First-principles data

According to PBE, rutile magnesium fluoride (#136) has a calculated electronic band gap of 7.1 eV. In experiments on it, the band gap is 12.4 eV (reflectance).